Calculated properties

Experimentally, NiSi (Pnma) has a density of 5.99 g/cm³ and a = 5.186, b = 3.331, c = 5.625 Å (powder X-ray diffraction, on the paper's own axes).
Q: What does PBEsol give for B31 NiSi?
A: The theoretical density is 6.098 g/cm^3, the mean nearest-neighbour (NN) spacing is 2.266 angstrom, the length of lattice vector a is 5.142 angstrom, the lattice constant b is 3.319 angstrom, the lattice parameter c is 5.539 angstrom and the average distance from the Ni site to its 10 nearest neighbors is 2.463 angstrom.

Q: What does LDA give for YB6 (Pm-3m) (under an applied pressure of 5 GPa)?
A: The density of states N(E) averaged over approximately EF ± 0.2 eV is 0.118 states/eV per atom.

Measurements on unstrained LaAlO3 (R-3c) find a band gap of 5.6 eV (single crystal, optical measurement).
Task: estimate the PBE0@PBE result for rhombohedral perovskite LaAlO3 ((0001)-plane biaxial strain: +0.5%).
Answer: theoretical Eg (direct) 6.718 eV

Q: What does LDA give for B2AlAs3 (I-4m2)?
A: The theoretical energy gap is 0.44 eV.

Q: What does PBE+D3(BJ) give for zincblende ZnS (-1% uniaxial deformation along [111])?
A: The strain energy per atom is 0.749 meV atom⁻¹ and the uniaxial stress (tension positive) is -1.172 GPa.

Q: What does PBEsol give for YAlN2 (P3m1) ((0001)-plane biaxial strain: -3%)?
A: The theoretical Eg (direct) is 2.525 eV.

In the lab, BaS (Fm-3m) shows a volume of 32.58 Å³/atom (diffraction).
Task: estimate the PBE result for rock-salt BaS (Fm-3m).
Answer: V/N 33.5 Å³ per atom

Q: What does HSE06 give for Al2BAs3 (I-4m2) ((110)-plane biaxial strain: -1.5%)?
A: The theoretical energy gap is 1.35 eV.

Task: estimate the PBEsol result for ScGaAl2N4 (P-42m) (+2.4% biaxial strain in the (001) plane).
Answer: strain perpendicular to the (001) plane -3.194 %

Q: What does PBEsol give for Sc3AlN4 (I4/mmm) (+0.5% biaxial strain in the (001) plane)?
A: The elastic tensor component C33 is 439.2 GPa, the elastic tensor component C44 is 180.0 GPa, the strain energy per atom is 0.623 meV atom⁻¹, the mean biaxial stress (tension positive) is 2.137 GPa, the Hill-averaged Poisson ratio is 0.196 and the polycrystalline longitudinal sound velocity is 10.04 km s⁻¹.

Task: estimate the r²SCAN result for AlBN2 (P-4m2) ((110)-plane biaxial strain: +2%).
Answer: V/N 8.2 Å³ per atom

Measurements on KBr (Fm-3m) find a volume of 35.69 Å³/atom (diffraction).
Q: What does LAK give for CsCl-type KBr?
A: The V/N is 31.1 Å³ per atom.